Ge3Si3N8 (space group P-6); RPBE+D3; calculated maximum gap around the Fermi energy: 3.322 eV; calculated gap between the highest occupied and lowest unoccupied levels: 3.322 eV
Ga2TeSe (space group P3m1), neutral Se-on-Te antisite defect (Se_Te) (site 1 of 2), simulation box of 32 atoms; HSE06@PBE; calculated maximum gap around the Fermi energy: 0.791 eV; calculated gap between the highest occupied and lowest unoccupied levels: 0.791 eV [experimental value: GaTe0.5Se0.5 (alloy, monoclinic, C2/m): band gap 1.8 eV (nanostructure, photoluminescence)]